Calculated properties

We ran DFT (PBE) on MgTi3N (space group Pm-3m) and found that its theoretical band gap is 0.00 eV.
Measurements on MnO2 (P42/mnm) find a band gap of 0.26 eV (powder). When ramsdellite manganese dioxide is calculated with r2SCAN meta-GGA, the theoretical band gap is 1.42 eV.
When BaErCuS₃ (space group #63) is calculated with r2SCAN meta-GGA (remark: 4f levels left out), the theoretical band gap is 1.40 eV.
Measurements on Ta2O5 (phase not stated) find a band gap of 3.9 eV. When B-tantalum pentoxide is calculated with r2SCAN meta-GGA, the theoretical band gap is 3.67 eV.
We ran HSE06 hybrid DFT on TiTeI (space group #12) and found that its theoretical band gap is 1.29 eV.
When Cu₂GeSe₂S (space group #44) is calculated with HSE06 hybrid DFT, the theoretical band gap is 0.00 eV.
We ran r2SCAN+rVV10 on Lu₂TaC₂ (space group #164) and found that its theoretical band gap is 0.00 eV.
We ran HSE06 hybrid DFT on avogadrite (KBF4) (space group Pnma) and found that its theoretical band gap is 10.83 eV.
When Ag₂Pb₂S₃ (space group #199) is calculated with r2SCAN+rVV10, the theoretical band gap is 0.78 eV.
We ran HSE06 hybrid DFT on Ba₂LaGaTe₅ (space group #36) and found that its theoretical band gap is 1.03 eV.
When Li₂CdSn (space group #194) is calculated with r2SCAN meta-GGA, the theoretical band gap is 0.00 eV.
We ran DFT (PBE) on KTlSe₂ (space group #140) and found that its theoretical band gap is 1.09 eV.
When FeGaF₆ (space group #148) is calculated with HSE06 hybrid DFT, the theoretical band gap is 5.24 eV.
When LiMnSb (space group #216) is calculated with r2SCAN meta-GGA, the theoretical band gap is 1.12 eV.
When B8Se12S3I6 (space group P21/m) is calculated with HSE06 hybrid DFT, the theoretical band gap is 2.06 eV.
When KNbO₂ (space group #8) is calculated with HSE06 hybrid DFT, the theoretical band gap is 1.87 eV.